Simulation summary

Formula  Space group  Case  Functional  Remark  Result  lab value
CsClF  I4/mmm  -  DFT-r2SCAN  -  average volume per atom 29 Å3/atom  -
In₂SnS₅  P1  -  HISS  -  computed direct band gap 3.078 eV; directional harmonic mean hole mass ⟨1/mh*⟩⁻¹ 0.893 m_0  -
VO₂ (vanadium(IV) oxide)  Fm3̄m  -  DFT-r2SCAN  -  average volume per atom 9 Å3/atom  VO2 (P21/c): volume = 9.84 Å³/atom (diffraction)
2H-tungsten(IV) selenide  -  -  HSE06+D3(BJ)  -  computed bandgap energy 1.5 eV  band gap = 1.2 eV (2H)
Al₂GeSe  I4̄2d  +1% biaxial strain in the (001) plane  DFT-PBEsol  -  average volume per atom 24 Å3/atom  -
AlSb (aluminium antimonide)  F4̄3m  -2% biaxial strain in the (111) plane  PET-OMat-S+D3(BJ) (machine-learned potential)  -  average volume per atom 28 Å3/atom  unstrained AlSb (F-43m): volume = 28.86 Å³/atom (diffraction)
RbAg2F3  Immm  -  DFT-HSE06  -  computed direct band gap 3.248 eV  -
ilmenite-type MnNiO₃  -  -3% biaxial strain in the (0001) plane  DFT-HSE06  -  lattice parameter along the a axis 4.737 Å; c 13.96 Å; density 5.934 g cm⁻³; ⟨dNN⟩ 1.867 Å; distance from manganese to the closest atom in its first coordination shell 1.842 Å; longest Mn bond length in the first coordination shell 1.891 Å  unstrained MnNiO3 (ilmenite, R-3): a = 4.905 Å (298 K)
NbLiCu₄  F4̄3m  on the lattice of NbPdCu4  DFT-HSE06  -  DOS within ~0.2 eV of EF 0.519 states/eV per atom  -
Li₂BaSiO₄ (barium lithium orthosilicate)  I4̄2m  -  SevenNet-l3i5 (machine-learned potential)  -  B0 78 GPa  -
Hf2PbSiO8  Cmm2  -  DFT-PBEsol  -  lowest optical-branch frequency at the BZ center (negative for an imaginary mode) 65.41 cm⁻¹  -
TiGeSi₂O₈  Immm  -  r²SCAN+D3(BJ)  without LO-TO splitting  top zone-centre optical mode 918 cm⁻¹  -
PdCuO₂  C2/m  -  MACE-MPA-0 (machine-learned potential)  -  average volume per atom 14 Å3/atom  -
ZrWTi₂  Fm3̄m  -  MACE-MPA-0 (machine-learned potential)  -  lowest optical-branch frequency at the BZ center (negative for an imaginary mode) 86.42 cm⁻¹  -
B₃Al₄P₃As₄  R3m  -  HSE12s  -  computed bandgap energy 1.2 eV  -
Hf₂Ti₂N₄SO  Amm2  -  SCAN+rVV10  -  average volume per atom 17 Å3/atom  -